Computed values

Al6 Re1 [Cmcm], uniaxial strain ε = +1.6% along [100] by PBE => volume 16.5 Å³ per atom
orthorhombic Ag₃Sn by PW91 => density of states within about 0.2 eV of the Fermi level 0.290 states/eV per atom
O5 Si1 W1 [I4mm], 6 GPa by PBE => change in volume -3.695 %
Cu1 I1 Lu1 N1 [P3m1] by PET-OMat-S+D3(BJ) (machine-learned potential) => bulk modulus 80 GPa
Cd1 H2 O2 [Cm], uniaxial strain ε = -1% along [100] by HSE06@PBE => calculated smallest direct gap 3.318 eV
eta-Cu2In [P63/mmc] by PBE => volume 15.5 Å³ per atom
O9 Pb3 Ti2 Zr1 [Cmmm] by PBEsol => calculated smallest direct gap 2.084 eV
Mo1 Ru1 Ta1 W1 [F-43m], ε_biax = +1% in the (001) plane by PBEsol => density 14.93 g/cm³, mean distance to the nearest neighbour 2.728 Å, shortest distance from Ta to its first shell of neighbours 2.728 Å, longest distance from Ta to its first shell of neighbours 2.728 Å, strain normal to the (001) plane -0.819 %
Fe1 Hf2 K1 O6 [Pmmm] by PET-OMat-S (machine-learned potential) => lowest optical phonon at the zone centre (negative if imaginary) 56.33 cm⁻¹
Pb1 Se2 Zn1 [R-3m], ε_biax = -1.2% in the (0001) plane by SevenNet-l3i5 (machine-learned potential) => lowest optical phonon at the zone centre (negative if imaginary) -65.35 cm⁻¹
In2 N7 Sc4 Y1 [Cm], uniaxial strain ε = +2.4% along [010] by PBEsol => calculated smallest direct gap 0.846 eV
La-123 (Ba₂LaCu₃O₇), ε_biax = +1.5% in the (001) plane by PBE => energy relative to the unstrained cell 4.426 meV/atom, mean in-plane stress, positive in tension 3.343 GPa
Hf1 Pt1 Se4 [P-3m1] by PBE+D3(BJ) => volume 22.4 Å³ per atom
B3 N4 Sc1 [R3m], 3 GPa by PBE => volume 7.6 Å³ per atom
CuSnO2 [P4mm], -1% biaxial strain in the (001) plane by rev-vdW-DF2 => volume 16.0 Å³ per atom
Ge1 I3 K1 [R3m] by PBEsol (remark: without LO-TO splitting) => top optical phonon 96 cm⁻¹
PtCuAl4 [Cmmm], at 12 GPa by PBEsol => density of states within about 0.2 eV of the Fermi level 0.320 states/eV per atom
Be1 Cd3 O4 [I-42m] by WC (remark: doubtful) => hole mass (harmonic mean over directions) 1.508 m_e
rock-salt TiC by LDA => density of states within about 0.2 eV of the Fermi level 0.146 states/eV per atom, shear modulus (Hill average) 203.4 GPa, Young's modulus (Hill average) 494.9 GPa, elastic constant C11 601.5 GPa, elastic constant C12 135.9 GPa, elastic constant C44 185.8 GPa [measured: shear modulus = 186 GPa (single crystal, 298 K), Young's modulus = 430 GPa (rocksalt), C11 = 513 GPa (halite, single crystal), C12 = 113 GPa (cubic, single crystal, 298 K), C44 = 178 GPa (halite, single crystal)]
O3 Sn1 Zr1 [Pm-3m] by LDA => energy of formation -2.67 eV per atom
Cd1 Co1 O3 [Pm-3m] by LDA+U (remark: doubtful: it includes the strain energy of another functional's geometry) => energy relative to the P4/mmm structure 25.71 meV/atom
matlockite-type SrFCl by PBE => lowest optical phonon at the zone centre (negative if imaginary) 98.37 cm⁻¹, mean electronic relative permittivity 2.864, long-wavelength refractive index (mean over directions) 1.692, birefringence (extraordinary less ordinary index) -0.018 [measured: electronic permittivity = 2.645 (along c), refractive index = 1.627 (tetragonal, at 589 nm, along c)]
Hf1 O9 Sr3 Ti1 Zr1 [Amm2], under biaxial strain of +1.5% in the (100) plane, other dimensions fixed by r2SCAN => calculated band gap 2.95 eV
ordered CdTe₀.₅Se₀.₅ [P-4m2], ε_biax = -4.5% in the (001) plane by PBEsol+D3(BJ) => volume 29.5 Å³ per atom
Mo1 S1 Se3 Ta1 [P3m1], ε_biax = +1% in the (0001) plane by PBE+D3(BJ) => volume 20.2 Å³ per atom
Ge1 O2 Pt1 [P4mm] by LDA => calculated band gap 0.52 eV
tetragonal Ruddlesden-Popper Sr₃Hf₂O₇, 6 GPa by PBEsol => volume 13.9 Å³ per atom
B2 CoFe [Pm-3m] by PBE (remark: without LO-TO splitting) => top optical phonon 239 cm⁻¹
O4 Sc1 Ta1 [Pnc2] by HSE06+D3(BJ) => calculated smallest direct gap 5.233 eV
O3 Sr1 Zr1 [R3m] by GW (G₀W₀@PBE) => calculated band gap 5.03 eV
ordered TiGa₀.₅Al₀.₅ [Cmmm], ε_biax = -1.5% in the (100) plane by PBEsol => lattice constant a 5.634 Å, lattice constant b 7.836 Å, lattice constant c 2.757 Å, density 5.251 g/cm³, mean distance to the nearest neighbour 2.757 Å, shortest distance from Ga to its first shell of neighbours 2.757 Å
B2 AgMg [Pm-3m] by r2SCAN => density of states within about 0.2 eV of the Fermi level 0.269 states/eV per atom, mean Fermi velocity 13.27 10⁵ m/s